According to PET-MAD-S 1.6 (machine-learned potential), W₂MoNb₂Al [C2/m] has a volume of 16.3 Å³/atom.

At the SCAN0 level, SnClI [Pnma] shows a calculated smallest valence-to-conduction band gap at the same k-point of 4.008 eV.

According to DFT (PBEsol), CoFe₂Pt₆Zr₃ [C2/m] has a mass per unit volume of 14.87 g/cm^3, an average distance from each atom to its closest neighbor of 2.748 Å, a lattice constant a of 9.632 Å, a unit-cell parameter b of 5.520 Å, a unit-cell parameter c of 6.785 Å and a conventional-cell β of 90.65 deg.

According to r2SCAN+D4, Mg₅O₂Te₃ [I4̄m2] (remark: without LO-TO splitting) has a highest-frequency Γ mode without LO–TO splitting of 477 cm^-1.

At the DFT (PBEsol) level, ZnIn2SnO6 [R3] (+2.4% uniaxial strain along [0001]) (remark: doubtful) shows a mean electronic dielectric constant ε∞ of 5.027 and a directionally averaged long-wavelength refractive index of 2.242.

According to r2SCAN+D4, AlInLi₂SeS₃ [P1] has a calculated smallest valence-to-conduction band gap at the same k-point of 3.217 eV.

According to PET-OMat-S (machine-learned potential), cadmium germanium diphosphide chalcopyrite (-1.5% uniaxial strain along [001]) has an E(ε) − E(0) of 0.867 meV per atom and a stress along the uniaxial loading direction (positive for tension) of -0.800 GPa.

According to r2SCAN meta-GGA, ZnCuAs [P6₃mc] (+0.8% biaxial strain in the (11-20) plane) has a density of states within about 0.2 eV of the Fermi energy of 0.055 states/eV per atom, an E(ε) − E(0) of 0.821 meV per atom and a mean in-plane stress σ∥ (positive = tensile) of 0.933 GPa.

At the r2SCAN+rVV10 level, Ba2MnZn2As2O2 [I4/mmm] (+0.5% biaxial strain in the (001) plane) shows a net magnetization of 0.54 Bohr magnetons per atom.

According to HSEsol+SOC, chalcopyrite zinc germanium diphosphide has a calculated energy band gap of 1.80 eV. When it is measured, the band gap is 2.0 eV (single crystal, absorption edge and electroreflectance).

At the DFT (PBEsol) level, ZnMg₄S₂Se₃ [Imm2] (-1.5% biaxial strain in the (001) plane) (remark: without LO-TO splitting) shows a highest-frequency Γ mode without LO–TO splitting of 367 cm^-1.

According to r2SCAN meta-GGA, BiBa₂K₂Sb [P4̄m2] (-2.25% biaxial strain in the (100) plane, other dimensions held) has an E(ε) − E(0) of 7.182 meV per atom and a mean in-plane stress σ∥ (positive = tensile) of -1.119 GPa.

According to r2SCAN meta-GGA, CdZr2N [R3m] has a density of states within about 0.2 eV of the Fermi energy of 0.462 states/eV per atom, a mean Fermi speed of 3.995 10⁵ m/s, an orientationally averaged unscreened plasma frequency of 3.784 eV, a basal-plane Drude plasma energy ħω_p of 4.109 eV, an unscreened plasma frequency along c of 3.033 eV and a direction-averaged ρλ of 16.54 10⁻¹⁶ Ω m².

According to r2SCAN-L, CrB-type AlHf [Cmcm] has a density of states within about 0.2 eV of the Fermi energy of 0.548 states/eV per atom and a mean Fermi speed of 4.934 10⁵ m/s.

According to r2SCAN meta-GGA, Mg4NbS3O2 [Cm] has a volume of 14.6 Å³/atom.

According to SevenNet-0 (machine-learned potential), GaAuZr [C2/m] (remark: without LO-TO splitting) has a highest-frequency Γ mode without LO–TO splitting of 208 cm^-1.

At the optB86b-vdW level, CdPt5As [P4/mmm] shows a volume of 16.5 Å³/atom.

At the DFT (PBEsol) level, InCd₂AgSe₄ [I4̄2m] shows a formation energy per atom of -0.47 eV per atom.

According to DFT (PBEsol), LiZrCu4 [F-43m] (+3% shear strain between [110] and [001]) (remark: without LO-TO splitting) has a highest-frequency Γ mode without LO–TO splitting of 374 cm^-1.

At the r2SCAN meta-GGA level, AuZrGe₂ [P4/nmm] (on the lattice of ZrCuGe2) shows a frequency of the lowest Γ-point optical mode (negative values denote imaginary frequencies) of 28.56 cm^-1.

According to DFT (PBEsol), CsMgAgS2 [Cmme] (+3% biaxial strain in the (010) plane, other dimensions held) has a frequency of the lowest Γ-point optical mode (negative values denote imaginary frequencies) of 22.04 cm^-1.

At the r2SCAN meta-GGA level, cubic perovskite caesium magnesium chloride (at 2 GPa) shows a static dielectric constant ε0 of 7.1.

According to HSE06 hybrid DFT, In3AlP2Sb2 [Cm] has a calculated smallest valence-to-conduction band gap at the same k-point of 0.814 eV and a harmonic mean of the directional hole effective masses of 0.147 m_0.

At the DFT (PBEsol) level, Mg₂SrBa₃P₄ [Cm] (remark: doubtful) shows a mean electronic dielectric constant ε∞ of 8.738 and a directionally averaged long-wavelength refractive index of 2.956.